Computed values

Task: estimate the r2SCAN meta-GGA result for CuPtNi2Al4 in C2/m (remark: doubtful: the k-mesh, or the interpolation on it, may be too coarse).
Answer: lattice constant a 7.207 Å, lattice constant b 4.153 Å and lattice constant c 7.217 Å

Task: estimate the r2SCAN meta-GGA result for a Cu_Ag center in orthorhombic LaRhAgGa₂ intermetallic in Cmme (1 out of 6).
Answer: lattice constant a 6.172 Å, lattice constant b 6.195 Å, lattice constant c 10.32 Å, mean distance from the doped site to its 5 nearest neighbours 2.458 Å and change in volume per atom -1.364 %

Task: estimate the GGA-PBEsol result for LaFeO3 in Pnma.
Answer: lattice constant a 5.377 Å, lattice constant b 7.602 Å and lattice constant c 5.440 Å
In experiments on it, a = 5.556, b = 5.565, c = 7.862 Å (orthorhombic perovskite, powder, 300 K, Pbnm setting, on the paper's own axes).

Task: estimate the r2SCAN meta-GGA result for a Re_Cr center in α-Cr (1 out of 32) (remark: doubtful).
Answer: lattice constant a 2.955 Å and change in volume per atom 13.96 %

Q: What does r2SCAN meta-GGA give for tetragonal Pb₂CdSnTe₄ (lead cadmium tin telluride) in P4mm?
A: The lattice constant a is 4.534 Å and the lattice constant c is 12.71 Å.

Q: What does r2SCAN meta-GGA give for orthorhombic NbPd₂ intermetallic in Immm?
A: The lattice constant a is 2.832 Å, the lattice constant b is 3.924 Å and the lattice constant c is 8.412 Å.

Task: estimate the r2SCAN meta-GGA result for a Zn_Au center in tetragonal RhPt₆Au intermetallic in P4/mmm (1 out of 4).
Answer: lattice constant a 3.946 Å, lattice constant c 7.847 Å, mean distance from the doped site to its 12 nearest neighbours 2.766 Å and change in volume per atom -0.806 %

Task: estimate the r2SCAN meta-GGA result for PdNiGeSi in Pmn21.
Answer: lattice constant a 3.372 Å, lattice constant b 5.598 Å, lattice constant c 5.977 Å, density 7.824 g/cm³, mean distance to the nearest neighbour 2.384 Å and shortest distance between two atoms 2.345 Å

Task: estimate the r2SCAN meta-GGA result for a Nb_Sc center (site 2 of 2) in tetragonal Sc₃ZrGa₁₂ intermetallic in P4/mmm (1 out of 6).
Answer: lattice constant a 4.060 Å, lattice constant c 16.29 Å, mean distance from the doped site to its 12 nearest neighbours 2.855 Å and change in volume per atom -0.834 %

Task: estimate the r2SCAN meta-GGA result for a S_B center in rhombohedral MoB₃ (molybdenum boride) in R3̄m (1 out of 24).
Answer: lattice constant a 5.233 Å, lattice constant c 9.549 Å, mean distance from the doped site to its 3 nearest neighbours 1.879 Å and change in volume per atom 3.199 %

Task: estimate the r2SCAN meta-GGA result for Y8ZnAl2 in P-1.
Answer: lattice constant a 5.087 Å, lattice constant b 6.738 Å and lattice constant c 9.599 Å

Q: What does r2SCAN meta-GGA give for a N_O center (site 2 of 6) in orthorhombic MoW₂O₈ (molybdenum tungsten oxide) in Amm2 (6.25% N-doped)?
A: The lattice constant a is 3.776 Å, the lattice constant b is 6.511 Å, the lattice constant c is 10.20 Å, the mean distance from the doped site to its 3 nearest neighbours is 2.018 Å and the change in volume per atom is 0.082 %.